First-principles data

## Mn₅Rh in Cmmm, No. 65
DFT (r2SCAN) results
volume per atom: 14 Å^3/atom

## L10 NiFe
DFT (LDA) results
volume per atom: 10 Å^3/atom
experiment: volume 11.49 Å³/atom (diffraction)